Simulation summary

crystal  symmetry  case  theory  remark  result  expt.
cryolite-type Na$_{3}$LuF$_{6}$  P2$_{1}$/c, No. 14  -  PET-MAD-S 1.6 (machine-learned potential)  -  volume 14 Å³/atom  -
InSe (indium(II) selenide)  F$\bar{4}$3m, No. 216  -  DFT-LDA  -  density of states within about 0.2 eV of the Fermi level 0.593 states/eV per atom; mean Fermi velocity 4.817 10⁵ m/s  -
Ruddlesden-Popper Sr2SnO4  I4/mmm  -1.6% biaxial strain in the (110) plane  r2SCAN meta-GGA  doubtful  hole mass (harmonic mean over directions) 1.402 m_e  -
V$_{2}$WMoTe$_{8}$  P3m1, No. 156  (0001) plane strained biaxially by -0.5%  revTPSS  -  magnetic moment 0.2 μB/atom  -
Li$_{2}$AgHF$_{2}$  P$\bar{3}$m1, No. 164  (0001) plane strained biaxially by -0.75%  PBE+D3(BJ)  -  energy relative to the unstrained cell 0.433 meV/atom; mean in-plane stress, positive in tension -0.926 GPa  -
LuIn$_{2}$Al  P4/mmm, No. 123  using the LuIn$_{2}$Ga cell parameters  revTPSS  doubtful: the k-mesh, or the interpolation on it, may be too coarse  density of states within about 0.2 eV of the Fermi level 0.455 states/eV per atom; mean Fermi velocity 6.478 10⁵ m/s  -
BeO (beryllia)  F$\bar{4}$3m, No. 216  (111) plane strained biaxially by -0.8%  DFT (PBE)  -  lattice constant a 3.811 Å; density 3.001 g/cm³; mean distance to the nearest neighbour 1.648 Å; shortest distance from O to its first shell of neighbours 1.648 Å; longest distance from O to its first shell of neighbours 1.658 Å; strain normal to the (111) plane 0.231 %  unstrained BeO (α, P63mc): density = 3.008 g/cm³ (99.5% BeO ceramic)
VBC  P-6m2  on the lattice of MoBC  DFT-LDA  -  calculated band gap 0.0 eV  -
GaAlP2  Pmc21  -  PBE+D3(BJ)  -  hole mass (harmonic mean over directions) 0.354 m_e  -
GeHf$_{2}$O$_{6}$  C222, No. 21  -  MACE-MPA-0+D3(BJ) (machine-learned potential)  -  formation energy -2.9 eV/atom  -
Li$_{3}$Ti$_{8}$O$_{16}$  P$\bar{4}$m2, No. 115  +1.5% uniaxial deformation along [001]  GFN1-xTB (tight binding)  -  calculated band gap 0.0 eV  -
rhombohedral KO3I  R3m  -  MACE-MPA-0 (machine-learned potential)  -  formation energy -1.2 eV/atom  KO3I (P1): formation enthalpy = -501.4 kJ/mol (298 K)
GdSBr  P21/c  -  PBE+U  -  magnetic moment 0.0 μB/atom  -
Ge$_{2}$CO$_{6}$  C2, No. 5  -  r2SCAN meta-GGA  -  formation energy -1.5 eV/atom  -
PdNiGeSi  Pmn2$_{1}$, No. 31  (001) plane strained biaxially by -3%  MACE-MPA-0 (machine-learned potential)  -  volume 14 Å³/atom  -
CuZnO$_{2}$  P4mm, No. 99  -  DFT-LDA  -  formation energy -1.0 eV/atom  -
CuAu-ordered InGaP2  P-4m2  -  WC  -  calculated smallest direct gap 0.897 eV  InGaP2 (alloy, F-43m): band gap = 1.9 eV (295 K)
Zn$_{2}$As$_{2}$O$_{7}$ (zinc pyroarsenate)  C2/m, No. 12  -  r2SCAN meta-GGA  doubtful: it includes the strain energy of another functional's geometry  formation energy -1.5 eV/atom  -
Ca2AgIn  Amm2  -  PET-MAD-S 1.6 (machine-learned potential)  -  bulk modulus 33 GPa  -
ZnMn$_{4}$O$_{8}$  R$\bar{3}$m, No. 166  -  DFT (PBEsol)  -  density 5.044 g/cm³; mean distance to the nearest neighbour 1.925 Å; lattice constant a 5.612 Å; lattice constant c 14.96 Å; mean distance from the Zn site to its 6 nearest neighbours 2.139 Å  -
Ta2VC3  Immm  -0.75% biaxial strain in the (100) plane  DFT-LDA  -  volume 10 Å³/atom  -
FeRhPtAl  Pmmm, No. 47  -  LAK  -  magnetic moment 1.0 μB/atom  -
Pb$_{2}$TiSnO$_{6}$  Pmm2, No. 25  -  SevenNet-l3i5 (machine-learned potential)  -  volume 14 Å³/atom  -
Pt$_{2}$CuAl  P4/mmm, No. 123  +3.6% uniaxial deformation along [001]  r²SCAN+rVV10  doubtful  mean Fermi velocity 5.756 10⁵ m/s  -
ordered ZnS$_{0.6}$Se$_{0.4}$  R3m, No. 160  -  optB88-vdW  -  calculated smallest direct gap 1.522 eV  -
B2 ZrZn  -  -  optB86b-vdW  -  volume 18 Å³/atom  volume = 18.56 Å³/atom (diffraction)
NiCuSe2S2  P2/m  -  DFT (PBEsol)  -  lattice constant a 4.794 Å; lattice constant b 3.639 Å; lattice constant c 5.739 Å; density 5.710 g/cm³; mean distance to the nearest neighbour 2.282 Å; β of the conventional cell 90.51 °  -
In$_{6}$CS  P$\bar{6}$m2, No. 187  -  DFT (PBEsol)  doubtful: it includes the strain energy of another functional's geometry  formation energy 0.5 eV/atom  -
InGaN2  Pmn21  +2% uniaxial strain along [010]  DFT (PBE)  -  volume 14 Å³/atom  -
YGaAl$_{2}$O$_{6}$  R32, No. 155  (0001) plane strained biaxially by +1%  DFT (PBE)  -  strain normal to the (0001) plane -0.698 %  -
RhCu  P63/mmc  -  DFT (PBE)  -  density 10.41 g/cm³; mean distance to the nearest neighbour 2.647 Å; lattice constant a 2.669 Å; lattice constant c 8.611 Å; mean distance from the Rh site to its 12 nearest neighbours 2.658 Å  -
CaMnBi$_{2}$  I$\bar{4}$m2, No. 119  +4.5% uniaxial deformation along [100]  DFT (PBEsol)  -  largest spin moment on one atom 3.645 μB; energy relative to the unstrained cell 10.36 meV/atom; uniaxial stress, positive in tension 2.906 GPa  CaMnBi2 (P4/nmm): ordered moment = 3.73 μB (for Mn, at 10 K, by neutron diffraction, on a powder)